Simulation summary

With DFT-r2SCAN, we obtain for Pd₂Sc₂O₇ (Fd-3m) a r²SCAN bandgap excluding SOC of 1.73 eV. With DFT-HSE06, we obtain for Rb₃AgI₂ (I4/mmm) a computed VBM–CBM gap of 2.2 eV. With r2SCAN+U, we obtain for Ba₃MgFe₂O₉ (P-3m1) a V/N of 13 Å³ per atom. With DFT-r2SCAN, we obtain for Ni₂ZrSi (P6₃/mmc) an imaginary dielectric function ε_2 (interband only) at 0.5 eV of 5.3, an imaginary dielectric function ε_2 (interband only) at 0.75 eV of 22, an imaginary dielectric function ε_2 (interband only) at 1 eV of 34, an imaginary dielectric function ε_2 (interband only) at 1.25 eV of 27, an imaginary dielectric function ε_2 (interband only) at 1.5 eV of 18 and an imaginary dielectric function ε_2 (interband only) at 2 eV of 13. Calculations on olivine iron phosphate (Pnma) with DFT-HSE06 yield a max. abs. magnetic moment per Fe atom (within atomic spheres) of 4.01 μB. In experiments on it, the ordered moment is 4.15 μB (for Fe, at 2 K, by neutron diffraction, on a powder). With DFT-r2SCAN, we obtain for Ta₂MnCo (Fm-3m) an intensity reflection coefficient at 450 nm of 55 %, an intensity reflection coefficient at 550 nm of 53 %, an intensity reflection coefficient at 633 nm of 50 % and an intensity reflection coefficient at 650 nm of 50 %. Calculations on LaCoAl₂ (Cmcm) with DFT-r2SCAN yield a volume-normalized absorption cross section of a small nanosphere in water (400–700 nm) of 14 μm²/μm³ and a volume-normalized absorption cross section of a small nanosphere in water (700–1350 nm) of 5.3 μm²/μm³. With DFT-r2SCAN, we obtain for YPd₂Zn₉ (I4₁/amd) a ΔE_f of -0.4 eV per atom. With DFT-r2SCAN, we obtain for Ba2ScO3F (I4mm) an incompressibility of 95 GPa. Calculations on Ca10Si3O12(SO4)3F2 (P-6) with DFT-r2SCAN yield a number of 2p electrons per fluorine atom in filled states of 5.8 and a band center ε_2p − E_VBM of occupied F states of -3.44 eV. Calculations on NaHgSb (P63mc) with r2SCAN+rVV10 yield a DOS at the Fermi level of 0.038 per eV per atom. Calculations on Sr₁₁Ge₄N₆ (P4/nbm) with DFT-r2SCAN yield a ΔE_f of -0.7 eV per atom.